Computed values

| Compound | Space group | Case | Method | Mean atomic volume [Å^3/atom] | measured |
|---|---|---|---|---|---|
| chalcopyrite ZGP | I-42d, no. 122 | (110) biaxial strain, ε = -1% | GGA-PBEsol | 19.4 | unstrained ZnGeP2 (I-42d): volume = 20.05 Å³/atom (diffraction) |